{"formula": "ReB2-type WB2(21-30)", "sg": "P63/mmc", "xc": "r2SCAN", "electron work function [eV]": 4.42}
{"formula": "trigonal BaGeTeO6", "sg": "P312", "xc": "Boltzmann equation in r2SCAN", "wave-like tunneling fraction of the lattice thermal conductivity at 300 K from the Boltzmann transport equation with r2SCAN [%]": 2.17, "ratio of κL in the most conductive direction to that in the least conductive at 300 K (Boltzmann transport, r²SCAN)": 2.19, "r2SCAN BTE phonon thermal conductivity κph in the direction of poorest heat conduction at 300 K [W m-1 K-1]": 4.61, "mean fractional phonon linewidth at T = 300 K from r²SCAN Boltzmann transport calculations [%]": 1.11, "r2SCAN BTE lattice thermal conductivity at 300 K, averaged over x, y and z [W m-1 K-1]": 8.27, "r²SCAN κl,avg at T = 300 K and grain size d = 20 nm [W m-1 K-1]": 3.7}
{"formula": "Fe5B2N2F10", "sg": "P21", "xc": "r2SCAN+U", "elastic shear modulus [GPa]": 33, "Young's modulus [GPa]": 84}
{"formula": "zinc blende BeSe", "case": "temperature: 300", "xc": "r2SCAN", "lattice thermal conductivity κL in the c direction at 300 K from the phonon BTE with the r2SCAN functional [W m-1 K-1]": 99.98, "relative increase in r²SCAN κ_lat at T = 300 K on removing phonon-isotope scattering [%]": 139.3}
{"formula": "trigonal Ir2Os4Hf3Sc3", "sg": "P-3m1", "xc": "r2SCAN", "intrinsic resistivity at 300 K [μΩ-cm]": 2.5}
{"formula": "cubic Be4Ni3Co(100)", "sg": "Im-3m", "case": "without spin polarization", "xc": "r2SCAN", "γ_surf [J/m2]": 3.00}
{"formula": "orthorhombic As2Te3", "sg": "Pnn2", "xc": "r2SCAN+rVV10", "elastic shear modulus [GPa]": 13, "Young's modulus [GPa]": 32}
{"formula": "Ba3LaZr2Ti2N8", "sg": "C2/m", "xc": "r2SCAN+rVV10, for the best-conducting or the mean polarisation", "Epl of the lowest plasmon mode (best-conducting or average polarization) [eV]": 1.05}
{"formula": "rhombohedral InIr3Ca2(01-12)", "sg": "R-3m", "xc": "r2SCAN", "γ_surf [J/m2]": 1.27}
{"formula": "tetragonal IrBaSi3", "sg": "I4mm", "xc": "r2SCAN", "incompressibility [GPa]": 105}
{"formula": "monoclinic Y3ON", "sg": "C2/m", "xc": "r2SCAN", "ΔEf [eV per atom]": -2.00}
{"formula": "rhombohedral HfGeSe3", "sg": "R3m", "xc": "r2SCAN+rVV10", "elastic shear modulus [GPa]": 22, "Young's modulus [GPa]": 52}
{"formula": "rhombohedral RhPS", "sg": "R3", "xc": "HSE06, on the structure from r2SCAN+rVV10, of the electrons alone, at long wavelengths", "birefringence Δn calculated with HSE06": 0.013, "HSE06 refractive index": 3.675}
{"formula": "tetragonal Pd9Mn", "sg": "P4/m", "xc": "r2SCAN", "ΔEf [eV per atom]": -0.16}
{"formula": "wurtzite BP", "experimental value": "BP (F-43m): volume 11.68 Å³/atom (diffraction)", "xc": "r2SCAN", "average volume per atom [Å³/atom]": 11.7}
{"formula": "orthorhombic Co2BeO4", "sg": "Pnma", "xc": "r2SCAN", "net magnetization [μB/atom]": 0.00}
{"formula": "rhombohedral ordered Mg0.5Zn0.5Te", "sg": "R3m", "xc": "r2SCAN+rVV10", "average volume per atom [Å³/atom]": 30.7}
{"formula": "Li3AuZnAlAs3", "sg": "C2221", "case": "(310) surface, another cut", "xc": "r2SCAN", "γ_surf [J/m2]": 0.56}
{"formula": "trigonal ZnMg13Se14", "sg": "P3m1", "case": "gap: G0W0, wavelength: 589, thickness: 500", "xc": "an independent-particle absorption spectrum (r2SCAN, shifted to G0W0's gap)", "calculated absorption onset relative to the band gap [eV]": 1.04, "refractive index at 589 nm": 2.44, "birefringence at 589 nm": 0.054}
{"formula": "orthorhombic Ag3Ba2KTe6", "sg": "Immm", "xc": "r2SCAN+rVV10", "mass density [g/cm3]": 6.35, "decomposition energy (negative if stable) [meV/atom]": -10, "E_coh per atom [eV per atom]": 3.45, "DOS at EF [per eV per atom]": 0.10}
{"formula": "Cu4Se5S", "sg": "Pmmn", "xc": "anisotropic Eliashberg theory in r2SCAN", "Tc (anisotropic Eliashberg, r2SCAN) [K]": 3.2}
{"formula": "trigonal Ta2CaO6", "sg": "P-31m", "xc": "r2SCAN", "elastic shear modulus [GPa]": 55, "Young's modulus [GPa]": 143}
{"formula": "Ag2SiO3", "sg": "Cmc21", "case": "(100) surface", "xc": "r2SCAN", "γ_surf [J/m2]": 0.42}
{"formula": "cubic Cr4CoZnO8", "sg": "F-43m", "xc": "r2SCAN+U", "ΔEf [eV per atom]": -2.19}